Computed values

Within GGA-PBEsol, Li3V4B10F2 (R-3m) is found to have a shear modulus of 117 GPa and a Young's modulus of 285 GPa.

the LuGeSe3 (010) surface (P21/c) was studied in r²SCAN+rVV10, where its surface energy equals 0.42 J/m².

Within r²SCAN+rVV10, RaZn2As2 (I4/mmm) is found to have a formation energy of -0.78 eV per atom.

Within r²SCAN+rVV10, K2Cd2AsI3 (P-4m2) is found to have an energy above competing phases of 44 meV/atom.

Within r²SCAN, the In3AsSe3 (010) surface (Cm) is found to have an ionization energy of 5.51 eV.

Within r²SCAN, the τ-manganese aluminum (100) surface (P4/mmm) is found to have a surface energy of 1.91 J/m².

NaBa5(BO3)3Te (I4/mcm) was studied in HSE, where its volume equals 18.2 Å³ per atom.

Au2AsP2 (C2/m) was studied in r²SCAN, where its bulk modulus equals 89 GPa.

the lithium hexafluoroniobate (0001) surface (P-31c) was studied in r²SCAN+rVV10, where its semilocal ionisation energy equals 11.05 eV and its semilocal electron affinity equals 5.02 eV.

Within GGA-PBEsol, Sn2Te3 (R-3m) is found to have a bulk modulus of 46 GPa.

Ni2ZrSi (P63/mmc) was studied in r²SCAN, where its shear modulus equals 96 GPa and its Young's modulus equals 245 GPa.

Li2Ni31O32 (R-3m) was studied in r²SCAN, where its density equals 6.68 g/cm³, its energy above competing phases equals 25 meV/atom and its cohesive energy equals 4.85 eV/atom.

Within r²SCAN+rVV10, CaSnAs (P4/nmm) is found to have a formation energy of -0.88 eV per atom.

Lu2SeS2 (C2/c) was studied in r²SCAN+rVV10, where its computed band gap equals 2.54 eV.

Within r²SCAN, Mo2SeS3 (Pnma) is found to have a magnetic moment of 0.00 μB per atom.

lead sesquioxide (P-31m) was studied in HSE06 with spin-orbit coupling, where its computed band gap equals 2.70 eV.

Within HSE, ordered Ga1.5Al0.5O3 (P21/m) is found to have a formation energy of -2.25 eV per atom.

2H-barium manganite (P63/mmc) was studied in r²SCAN+rVV10, where its mean surface energy of the equilibrium shape equals 1.02 J/m², its share of the equilibrium shape on its main form of face equals 64 %, its flatness of the equilibrium shape equals 1, its elongation of the equilibrium shape equals 1.88, its sphericity of the equilibrium shape equals 0.88 and its formation energy of a 5 nm particle equals -2.577 eV per atom.

Within HSE, CsCuHgSiS4 (I212121) is found to have a computed least direct gap of 3.44 eV, a density of 3.66 g/cm³ and an energy above competing phases of 14 meV/atom.

Within r²SCAN+rVV10, ordered In0.5Al0.5O (R-3m) is found to have a formation energy of -2.44 eV per atom.

ThPa3V5Si3O28 (P1) (element: O) was studied in r²SCAN, where its energy of a vacancy of O in a face equals 3.49 eV.

LaTeI (Pnma) was studied in HSE, where its computed least direct gap equals 2.22 eV.

Within HSE, CsNd2CuSe3S (Cmcm) (remark: 4f levels left out) is found to have a computed band gap of 1.56 eV.

Na6Li6MgO7 (R-3) was studied in r²SCAN+rVV10, where its bulk modulus equals 47 GPa.

rhombohedral lanthanum aluminate (R-3c) was studied in HSE, where its computed least direct gap equals 5.36 eV. When it is measured, the band gap is 5.6 eV (single crystal, optical measurement).

Within r²SCAN, CsAg2Te2 (P4/mmm) (spin polarisation off) is found to have a volume of 32.5 Å³ per atom.

Sc3AgSb2Te2 (R3m) was studied in r²SCAN, where its volume equals 27.3 Å³ per atom.

Within r²SCAN, Cu6GeMoS8 (F-43m) is found to have a volume of 18.1 Å³ per atom.

SrCaYAgHg2O6 (P21/m) was studied in r²SCAN+rVV10, where its bulk modulus equals 48 GPa.

Within r²SCAN, Mn2FeOs2Ir (C2/m) is found to have a largest atomic moment of 3.22 μB, a magnetisation of 0.01 T, a size of the spin polarisation at Fermi level of 10 % and a lead of parallel spins over the best other order of -113 meV per magnetic atom.

Within r²SCAN, MoIrPt2 (C2/m) is found to have a volume of 14.9 Å³ per atom.

Within HSE, HgBeTe2 (I-42d) is found to have a computed least direct gap of 1.89 eV and a computed band gap with spin-orbit coupling of 1.59 eV.